Simulation summary

- Ag3Cu4Al5 [Cmm2, No. 35], at 20 GPa: GGA-PBE density of states within about 0.4 eV of the Fermi level 0.261 states/eV per atom
- Mg3Zn5S4Se4 [Pm, No. 6], +1.5% axial strain in the [010] direction: MACE-MPA-0 (machine-learned potential) volume 23 Å³/atom
- SiC3 [Imm2, No. 44], +1% axial strain in the [100] direction: GGA-PBEsol volume 8 Å³/atom
- Hg3SSeTe [P3m1, No. 156]: PET-OMat-S+D3(BJ) (machine-learned potential) shear modulus (Hill average) 12.30 GPa, Young's modulus (Hill average) 33.82 GPa, elastic constant C11 61.34 GPa, elastic constant C12 38.48 GPa, elastic constant C13 32.80 GPa, elastic constant C33 77.08 GPa
- Na2CdSnSe4 [C2/m], -1.5% biaxial strain in the (010) plane: GLLB-SC calculated smallest direct gap 1.248 eV
- beta-tungsten silicide, +2% isotropic strain within the (11-20) plane: PET-MAD-S 1.6 (machine-learned potential) volume 14 Å³/atom [expt.: unstrained WSi2 (I4/mmm): volume = 13.48 Å³/atom (diffraction)]
- CuPt-ordered InGaAs2, +4.5% isotropic strain within the (0001) plane: r2SCAN+D3(BJ) calculated smallest direct gap 0.368 eV [expt.: Ga0.5In0.5As (alloy, F-43m): band gap = 0.72 eV (polycrystal, 300 K, direct, n = 5e16 to 2.5e18 cm-3, photoconductivity)]
- iron thiophosphate, 2D sheet: GGA-PBEsol mean distance to the nearest neighbour 2.113 Å, height between the outermost atoms 3.048 Å, lattice constant a 5.728 Å, mean distance from the Fe site to its 6 nearest neighbours 2.412 Å
- In3GaSe2S2 [P3m1, No. 156], -1.5% isotropic strain within the (0001) plane: PBE+D3(BJ) hole mass (harmonic mean over directions) 0.267 m_e, energy relative to the unstrained cell 3.602 meV/atom, mean in-plane stress, positive in tension -1.432 GPa
- Hf2ZrGeO8 [I-42m, No. 121]: GGA-PBEsol density 8.386 g/cm³, mean distance to the nearest neighbour 1.937 Å, lattice constant a 4.973 Å, lattice constant c 10.39 Å, mean distance from the Ge site to its 4 nearest neighbours 1.784 Å
- ThPt5 [P6/mmm, No. 191]: PET-OMat-S (machine-learned potential) volume 19 Å³/atom
- LuLiH2F2 [R3m]: SevenNet-l3i5+D3(BJ) (machine-learned potential) lowest optical phonon at the zone centre (negative if imaginary) -266.1 cm⁻¹
- Bi2SSeTe [R3m, No. 160]: HSE06+D3(BJ) calculated band gap 0.5 eV
- bcc titanium: r2SCAN meta-GGA volume 17 Å³/atom [expt.: volume = 17.68 Å³/atom (298 K, diffraction)]
- Gd3Ag4Si6 [I4/mmm, No. 139]: PBE+U lattice constant a 4.098 Å, lattice constant c 30.15 Å
- calcium difluoride [P42/mnm, No. 136]: PW91 volume 16 Å³/atom [expt.: CaF2 (Fm-3m): volume = 13.59 Å³/atom (298 K, diffraction)]